Simulation summary

With DFT (PBEsol), we obtain for monoclinic CaY2TiP4 (space group P2/m) an atomic volume of 20.2 Å³/atom. Calculations on orthorhombic Ga3Al2P4Sb (space group Imm2) with OFR2 (remark: doubtful) yield a hole conductivity effective mass (directional harmonic mean) of 0.399 m_0. With PET-MAD-S 1.6 (machine-learned potential), we obtain for monoclinic CaMg5AlGa (space group C2/c) an atomic volume of 23.7 Å³/atom. With r2SCAN+D3(BJ), we obtain for W2N3 (space group P63/mmc) an a of 2.888 Å, a unit-cell parameter c of 15.38 Å, a ρ of 12.24 g/cc, an average nearest-neighbor distance of 2.045 Å, a shortest W–neighbor distance in the first coordination shell of 2.002 Å and a longest W bond length in the first coordination shell of 2.215 Å. Measurements on it find a = 2.89, c = 15.286 Å. Calculations on monoclinic SnGe4Si7 (space group Cm) with PET-OMat-S (machine-learned potential) yield a frequency of the lowest Γ-point optical mode (negative values denote imaginary frequencies) of 61.43 1/cm. Calculations on trigonal NbTa3Co7Cu (space group P3m1) (under +4.5% shear between [1-100] and [0001]) with MACE-MPA-0 (machine-learned potential) yield a strain-induced change in total energy of 3.350 meV/atom and a stress in shear of 1.873 GPa. With SCAN+rVV10, we obtain for monoclinic CdGePAs (space group Pc) (remark: doubtful: it includes the strain energy of another functional's geometry) an energy relative to the Cc ordering of 1.768 meV/atom. Calculations on monoclinic IrNiCu2 (space group C2/m) (+2% (100) biaxial strain) with DFT (r2SCAN) yield an average DOS within approximately ±0.2 eV of the Fermi level of 0.989 states/eV per atom, an average Fermi velocity of 2.825 10⁵ m/s, a strain-induced change in total energy of 13.14 meV/atom and a mean in-plane stress σ∥ (positive = tensile) of 8.231 GPa. With DFT (PBEsol), we obtain for tetragonal Gd2Ni2In (space group P4/mbm) a ΔHf of -0.51 eV/atom. Calculations on cubic Ba2MgSeO6 (space group Fm-3m) with SCAN yield a theoretical minimum direct band gap of 1.355 eV. With r2SCAN50, we obtain for rhombohedral LiAuF2 (space group R-3m) a theoretical band gap Eg of 5.51 eV. Calculations on Sr2Ag2SeTeF2 (space group Cm) with DFT (r2SCAN) yield an atomic volume of 21.5 Å³/atom. With HISS, we obtain for rhombohedral Cu3In2Sn3 (space group R-3m) (remark: doubtful: it relaxed to a cell whose proportions differ from the given one's by over 8%) a frequency of the lowest Γ-point optical mode (negative values denote imaginary frequencies) of -60.51 1/cm. With DFT (r2SCAN), we obtain for Hg4SSeTe2 (space group I-4) (remark: doubtful) a ΔHf of -0.20 eV/atom. With DFT (LDA), we obtain for trigonal HfZr3Sb2P2 (space group P3m1) (-1.5% (10-10) biaxial strain) a theoretical band gap Eg of 0.00 eV. With DFT (r2SCAN), we obtain for hexagonal KScO2 (space group P63/mmc) (under an applied pressure of 10 GPa) an elastic stiffness constant C33 of 272.5 GPa, an elastic stiffness constant C44 of 67.36 GPa, an isotropic Poisson ratio (VRH) of 0.268, a polycrystalline longitudinal sound velocity of 8.326 km/s, an aggregate shear-wave velocity VS of 4.686 km/s and a θD from the mean sound velocity of 665.3 K. With DFT (r2SCAN), we obtain for hexagonal Zr2SiC (space group P63/mmc) (-0.5% (0001) biaxial strain) a strain perpendicular to the (0001) plane of 0.368 %. Calculations on NaBrF6 (space group R-3m) with PET-MAD-S 1.6 (machine-learned potential) yield a ΔHf of -1.45 eV/atom. With hybrid DFT (HSE06), we obtain for monoclinic Pb4Cd2TeSSe4 (space group C2) (+1.6% (100) biaxial strain) an atomic volume of 28.3 Å³/atom. Calculations on KGeO2H (space group Cmcm) with DFT (r2SCAN) (remark: doubtful) yield a hole conductivity effective mass (directional harmonic mean) of 1.813 m_0. With r2SCAN+D3(BJ), we obtain for N (space group Immm) (at 4.5 GPa) an effective mass of electrons of 1.33 m_0. With vdW-DF-C09, we obtain for Sn3Si2 (space group R-3m) (-1% biaxial strain in the (0001) plane) an atomic volume of 28.8 Å³/atom. With MVS, we obtain for orthorhombic Au3NbTe4 (space group Ima2) an average DOS within approximately ±0.4 eV of the Fermi level of 0.449 states/eV per atom. Calculations on GeBi2Sb2Te7 (space group P-3m1) with r2SCAN+rVV10 yield an atomic volume of 32.5 Å³/atom.